Computed values

formula	symmetry	lab value	functional	remark	result
rhombohedral Zn₂AlCr₃Se₈	R3̄m, No. 166	-	r²SCAN	-	maximum local magnetic moment 2.91 Bohr magnetons; volume magnetization μ_0M 0.00 T; min(E_non-FM) − E_FM -7 meV per magnetic atom
Pb2VMoO6	P21/c	-	r²SCAN+U	-	maximum local magnetic moment 1.02 Bohr magnetons; volume magnetization μ_0M 0.00 T; min(E_non-FM) − E_FM -46 meV per magnetic atom
LiUO3	R3c	-	r²SCAN	-	maximum local magnetic moment 0.92 Bohr magnetons; volume magnetization μ_0M 0.00 T; min(E_non-FM) − E_FM -7 meV per magnetic atom
rhombohedral CrBe₄Al	R3m, No. 160	-	GGA-PBEsol	-	maximum local magnetic moment 1.40 Bohr magnetons; volume magnetization μ_0M 0.00 T; abs(P(E_F)) 0.0 %; min(E_non-FM) − E_FM -15 meV per magnetic atom
Rb2Yb2Pt7	P-3m1	-	r²SCAN	-	maximum local magnetic moment 0.32 Bohr magnetons; volume magnetization μ_0M 0.03 T; abs(P(E_F)) 61 %; min(E_non-FM) − E_FM 0.0 meV per magnetic atom
orthorhombic CoMnO₂	Pna2₁, No. 33	-	r²SCAN+U	-	maximum local magnetic moment 4.01 Bohr magnetons; volume magnetization μ_0M 0.46 T; min(E_non-FM) − E_FM -111.1 meV per magnetic atom
monoclinic CdMnI₄	C2/m, No. 12	-	r²SCAN+U+rVV10	-	maximum local magnetic moment 4.64 Bohr magnetons; volume magnetization μ_0M 0.00 T; min(E_non-FM) − E_FM -1 meV per magnetic atom
tetragonal UAsP	P4/nmm, No. 129	-	r²SCAN	-	maximum local magnetic moment 1.80 Bohr magnetons; volume magnetization μ_0M 0.00 T; abs(P(E_F)) 0.0 %; min(E_non-FM) − E_FM -9.5 meV per magnetic atom
monoclinic Ni(OH)₂ (nickel hydroxide)	Cm, No. 8	Ni(OH)2 (beta, brucite type, P-3m1): ordered moment = 2 μB (powder, for Ni, neutron diffraction)	r²SCAN+U+rVV10	-	maximum local magnetic moment 1.69 Bohr magnetons; volume magnetization μ_0M 0.00 T; min(E_non-FM) − E_FM -20 meV per magnetic atom
trigonal Mn₃Cr₂Se₆	P3̄m1, No. 164	-	r²SCAN+rVV10	the magnetic order is undecided	maximum local magnetic moment 4.34 Bohr magnetons; volume magnetization μ_0M 0.58 T; min(E_non-FM) − E_FM -37 meV per magnetic atom
monoclinic Gd₃Re₂B₁₀	P2/m, No. 10	-	GGA-PBE	-	maximum local magnetic moment 6.88 Bohr magnetons; volume magnetization μ_0M 0.00 T; abs(P(E_F)) 0.0 %; min(E_non-FM) − E_FM -1 meV per magnetic atom
tetragonal Co₃Pt₄In	P4/mmm, No. 123	-	r²SCAN	-	maximum local magnetic moment 2.26 Bohr magnetons; volume magnetization μ_0M 0.73 T; abs(P(E_F)) 45 %; min(E_non-FM) − E_FM 53 meV per magnetic atom
tetragonal Th₂PaO₆	I4/mmm, No. 139	-	r²SCAN	the magnetic order is undecided	maximum local magnetic moment 0.76 Bohr magnetons; volume magnetization μ_0M 0.09 T; abs(P(E_F)) 100 %; min(E_non-FM) − E_FM 0.0 meV per magnetic atom
tetragonal BaCrO₃	I4/mcm, No. 140	-	r²SCAN	-	maximum local magnetic moment 1.64 Bohr magnetons; volume magnetization μ_0M 0.00 T; min(E_non-FM) − E_FM -45 meV per magnetic atom
trigonal CoF₂ (cobalt(II) fluoride)	P3̄m1, No. 164	CoF2 (rutile, P42/mnm): ordered moment = 2.57 μB (powder, for Co, neutron diffraction)	r²SCAN	-	maximum local magnetic moment 2.62 Bohr magnetons; volume magnetization μ_0M 0.51 T; min(E_non-FM) − E_FM -17 meV per magnetic atom
cubic MgMn₃Ni₄	Im3̄m, No. 229	-	r²SCAN	-	maximum local magnetic moment 3.74 Bohr magnetons; volume magnetization μ_0M 1.68 T; abs(P(E_F)) 1 %; min(E_non-FM) − E_FM 101.8 meV per magnetic atom
orthorhombic K₂CoTe₂	Ibam, No. 72	-	r²SCAN	-	maximum local magnetic moment 2.28 Bohr magnetons; volume magnetization μ_0M 0.00 T; min(E_non-FM) − E_FM -116 meV per magnetic atom
orthorhombic LiEuInS₃	Cmcm, No. 63	-	r²SCAN+rVV10	the magnetic order is undecided	maximum local magnetic moment 6.85 Bohr magnetons; volume magnetization μ_0M 0.63 T; abs(P(E_F)) 91 %; min(E_non-FM) − E_FM 1 meV per magnetic atom
K2Np4O13	I4/mmm	-	r²SCAN	-	maximum local magnetic moment 1.03 Bohr magnetons; volume magnetization μ_0M 0.00 T; min(E_non-FM) − E_FM -22 meV per magnetic atom
tetragonal EuLu₂ZnAl₂	I4/mmm, No. 139	-	r²SCAN	-	maximum local magnetic moment 6.89 Bohr magnetons; volume magnetization μ_0M 0.00 T; abs(P(E_F)) 0.0 %; min(E_non-FM) − E_FM -7 meV per magnetic atom
orthorhombic LiMnPd₂O₄	Cccm, No. 66	-	r²SCAN+U	-	maximum local magnetic moment 3.25 Bohr magnetons; volume magnetization μ_0M 0.00 T; min(E_non-FM) − E_FM -39 meV per magnetic atom
orthorhombic KMnI₃	Pnma, No. 62	-	r²SCAN+U	-	maximum local magnetic moment 4.61 Bohr magnetons; volume magnetization μ_0M 0.00 T; min(E_non-FM) − E_FM -1 meV per magnetic atom
half-Heusler MnCoSb	-	saturation moment per atom = 1.4 μB (C1b)	r²SCAN	-	maximum local magnetic moment 3.68 Bohr magnetons; volume magnetization μ_0M 0.73 T; abs(P(E_F)) 68 %; min(E_non-FM) − E_FM 25 meV per magnetic atom
monoclinic LiNiF₄	C2, No. 5	-	r²SCAN+U	the magnetic order is undecided	maximum local magnetic moment 1.74 Bohr magnetons; volume magnetization μ_0M 0.00 T; min(E_non-FM) − E_FM 0.0 meV per magnetic atom
U3N2S	P-3m1	-	r²SCAN	the magnetic order is undecided	maximum local magnetic moment 1.86 Bohr magnetons; volume magnetization μ_0M 0.00 T; abs(P(E_F)) 0.0 %; min(E_non-FM) − E_FM -7 meV per magnetic atom
tetragonal UHfN₂	I4₁/amd, No. 141	-	r²SCAN	the magnetic order is undecided	maximum local magnetic moment 1.32 Bohr magnetons; volume magnetization μ_0M 0.39 T; abs(P(E_F)) 7 %; min(E_non-FM) − E_FM 1 meV per magnetic atom
hexagonal Cr₃VN₄	P6̄m2, No. 187	-	GGA-PBE	-	maximum local magnetic moment 0.14 Bohr magnetons; volume magnetization μ_0M 0.08 T; abs(P(E_F)) 4 %; min(E_non-FM) − E_FM 1 meV per magnetic atom
cubic Fe₃Zn	Pm3̄n, No. 223	-	GGA-PBE	-	maximum local magnetic moment 2.36 Bohr magnetons; volume magnetization μ_0M 1.64 T; abs(P(E_F)) 46 %; min(E_non-FM) − E_FM 108 meV per magnetic atom
tetragonal Co₃Ni₄Cu	I4/mmm, No. 139	-	r²SCAN	-	maximum local magnetic moment 2.08 Bohr magnetons; volume magnetization μ_0M 1.14 T; abs(P(E_F)) 63 %; min(E_non-FM) − E_FM 92 meV per magnetic atom
LaMnAl	P4/nmm	-	r²SCAN	-	maximum local magnetic moment 3.95 Bohr magnetons; volume magnetization μ_0M 0.00 T; abs(P(E_F)) 0.0 %; min(E_non-FM) − E_FM -48 meV per magnetic atom
Ru2VGe	Fm-3m	-	GGA-PBE	-	maximum local magnetic moment 0.97 Bohr magnetons; volume magnetization μ_0M 0.21 T; abs(P(E_F)) 99 %; min(E_non-FM) − E_FM 1 meV per magnetic atom
cubic LiCo₂O₄	Fd3̄m, No. 227	-	r²SCAN	-	maximum local magnetic moment 0.37 Bohr magnetons; volume magnetization μ_0M 0.19 T; abs(P(E_F)) 100 %; min(E_non-FM) − E_FM 12 meV per magnetic atom